Computed values

Q: What does DFT-LDA give for CSi2 in P3m1, No. 156?
A: The density of states within about 0.4 eV of the Fermi energy is 0.197 states/eV per atom.

Task: estimate the DFT (PBEsol) result for SnPtS4 in I41md (on the lattice of TiPtS4).
Answer: density of states within about 0.4 eV of the Fermi energy 0.501 states/eV per atom

Q: What does AM05 give for Au6Sn5 in C2/c, No. 15?
A: The density of states within about 0.4 eV of the Fermi energy is 0.363 states/eV per atom.

Q: What does vdW-DF-C09 give for Ti2PtAl3 in P63/mmc, No. 194?
A: The density of states within about 0.4 eV of the Fermi energy is 0.944 states/eV per atom, the electron spin polarization in an energy window around EF is -4.57 % and the largest single-site spin moment (m_max) is 0.320 μ_B.

Task: estimate the HSE06 hybrid DFT result for CuS in P3m1.
Answer: density of states within about 0.4 eV of the Fermi energy 0.645 states/eV per atom

Q: What does DFT (PBEsol) give for Sr2Y4Au4ZnAgIn6 in Imm2 (on the lattice of Ca2Y4Au4ZnAgIn6)?
A: The density of states within about 0.4 eV of the Fermi energy is 0.376 states/eV per atom.

Task: estimate the DFT (PBEsol) result for In5AlN3P3 in P3m1.
Answer: density of states within about 0.4 eV of the Fermi energy 0.068 states/eV per atom

Q: What does DFT-LDA give for CrPt in P4/mmm, No. 123 (-2% uniaxial strain parallel to [001])?
A: The density of states within about 0.4 eV of the Fermi energy is 1.064 states/eV per atom and the largest single-site spin moment (m_max) is 1.582 μ_B.
As measured, unstrained CrPt (CuAu (L1_0) type, P4/mmm) has an ordered moment of 2.24 μB (for Cr, 298 K, neutron diffraction).

Task: estimate the DFT (PBEsol) result for Nb2Cu3Ni in P63/mmc, No. 194.
Answer: density of states within about 0.4 eV of the Fermi energy 1.012 states/eV per atom

Q: What does HISS give for IrCo6Ni5 in Cmmm, No. 65 (+3% uniaxial strain parallel to [001]) (remark: doubtful: the run may have ended in a false, metastable or unconverged electronic or spin state)?
A: The density of states within about 0.4 eV of the Fermi energy is 0.326 states/eV per atom, the electron spin polarization in an energy window around EF is -34.69 % and the largest single-site spin moment (m_max) is 2.257 μ_B.

Task: estimate the DFT (PBEsol) result for Mg6Rh8ZnCd in Cmmm.
Answer: density of states within about 0.4 eV of the Fermi energy 0.866 states/eV per atom

Q: What does optPBE-vdW give for triclinic CuWO4 in P-1, No. 2?
A: The density of states within about 0.4 eV of the Fermi energy is 0.225 states/eV per atom, the electron spin polarization in an energy window around EF is -29.96 % and the largest single-site spin moment (m_max) is 0.609 μ_B.
Measurements on it find an ordered moment of 0.67 μB (triclinic cuproscheelite, for Cu).

Task: estimate the DFT (PBEsol) result for CoAg2Ni6Cu6 in Fmm2, No. 42 (at a pressure of 4 GPa).
Answer: density of states within about 0.4 eV of the Fermi energy 0.982 states/eV per atom, electron spin polarization in an energy window around EF -50.83 % and largest single-site spin moment (m_max) 1.639 μ_B

Task: estimate the PBEsol+U result for HoPo in I4/mmm.
Answer: density of states within about 0.4 eV of the Fermi energy 1.810 states/eV per atom and largest single-site spin moment (m_max) 3.789 μ_B

Task: estimate the vdW-DF2 result for Cu2HgPbS3Se in Cc, No. 9.
Answer: density of states within about 0.4 eV of the Fermi energy 0.426 states/eV per atom

Task: estimate the r2SCAN meta-GGA result for URuB4 in Cmmm, No. 65 (+1% uniaxial strain parallel to [001]).
Answer: density of states within about 0.4 eV of the Fermi energy 0.843 states/eV per atom, ΔE vs. the undeformed cell 1.202 meV atom⁻¹ and axial stress under uniaxial loading (tensile positive) 3.531 GPa

Task: estimate the optPBE-vdW result for ordered Ga2Si0.75Ge0.25O in C2, No. 5 ((100)-plane biaxial strain: -3%).
Answer: density of states within about 0.4 eV of the Fermi energy 0.080 states/eV per atom

Q: What does DFT (PBEsol) give for Fe6Mn5Ni in Immm, No. 71 (constrained to the Fe6Pt5Ni lattice) (remark: doubtful: the run may have ended in a false, metastable or unconverged electronic or spin state)?
A: The density of states within about 0.4 eV of the Fermi energy is 1.692 states/eV per atom, the electron spin polarization in an energy window around EF is -5.29 % and the largest single-site spin moment (m_max) is 3.124 μ_B.

Task: estimate the MS-B86bl result for ZrTaV4 in Pmma, No. 51.
Answer: density of states within about 0.4 eV of the Fermi energy 1.430 states/eV per atom

Q: What does HSE06 hybrid DFT give for WSn2 in Fddd?
A: The density of states within about 0.4 eV of the Fermi energy is 0.312 states/eV per atom.

Task: estimate the PBEsol+SOC result for MnZn2Al6 in P-62c, No. 190.
Answer: density of states within about 0.4 eV of the Fermi energy 0.463 states/eV per atom, largest single-site spin moment (m_max) 1.622 μ_B and maximum absolute local orbital moment 0.006 μ_B

Q: What does r2SCAN meta-GGA give for CsMnC3N3 in Fm-3m (-1.5% uniaxial strain along [111])?
A: The density of states within about 0.4 eV of the Fermi energy is 0.212 states/eV per atom, the electron spin polarization in an energy window around EF is -100 % and the largest single-site spin moment (m_max) is 1.488 μ_B.

Q: What does r2SCAN meta-GGA give for Nb15Co in Cmmm, No. 65 (+1.6% uniaxial strain parallel to [010])?
A: The density of states within about 0.4 eV of the Fermi energy is 1.125 states/eV per atom, the ΔE vs. the undeformed cell is 1.145 meV atom⁻¹ and the axial stress under uniaxial loading (tensile positive) is 1.413 GPa.

Q: What does r2SCAN meta-GGA give for Ti2Ta2CoAl7 in Imm2, No. 44 ((001)-plane biaxial strain: -0.5%)?
A: The density of states within about 0.4 eV of the Fermi energy is 0.483 states/eV per atom, the electron spin polarization in an energy window around EF is -7.19 % and the largest single-site spin moment (m_max) is 1.335 μ_B.

Task: estimate the PBEsol+SOC result for YbPt5 in Cm, No. 8.
Answer: density of states within about 0.4 eV of the Fermi energy 0.923 states/eV per atom

Q: What does r2SCAN meta-GGA give for La3Cu in Pnma, No. 62 ((001)-plane biaxial strain: -0.75%)?
A: The density of states within about 0.4 eV of the Fermi energy is 1.163 states/eV per atom, the ΔE vs. the undeformed cell is 0.695 meV atom⁻¹ and the mean in-plane stress (negative in compression) is -0.395 GPa.

Q: What does r²SCAN+rVV10 give for Cu2Ge in Pnma, No. 62?
A: The density of states within about 0.4 eV of the Fermi energy is 0.293 states/eV per atom.

Task: estimate the vdW-DF result for MnCuSn in Pnma.
Answer: density of states within about 0.4 eV of the Fermi energy 0.598 states/eV per atom, electron spin polarization in an energy window around EF -51.84 % and largest single-site spin moment (m_max) 3.524 μ_B

Q: What does r2SCAN meta-GGA give for ordered W0.75Mo0.25Ge0.5Si1.5 in Pm, No. 6 (+1% uniaxial strain parallel to [010])?
A: The density of states within about 0.4 eV of the Fermi energy is 0.123 states/eV per atom, the ΔE vs. the undeformed cell is 1.716 meV atom⁻¹ and the axial stress under uniaxial loading (tensile positive) is 4.164 GPa.

Task: estimate the r²SCAN-L result for Re3Pt12Cu in P4/mmm, No. 123.
Answer: density of states within about 0.4 eV of the Fermi energy 1.160 states/eV per atom

Q: What does r2SCAN meta-GGA give for Ba3ScFe2O9 in P-3m1?
A: The density of states within about 0.4 eV of the Fermi energy is 0.212 states/eV per atom, the electron spin polarization in an energy window around EF is 39.74 % and the largest single-site spin moment (m_max) is 3.074 μ_B.

Q: What does r2SCAN meta-GGA give for C12H16Cl2AuN4O2 in P-1, No. 2 ((001)-plane biaxial strain: +1.6%) (remark: doubtful: the average over energy may be far from the value at the Fermi level itself, and can even change the other way)?
A: The density of states within about 0.4 eV of the Fermi energy is 0.074 states/eV per atom.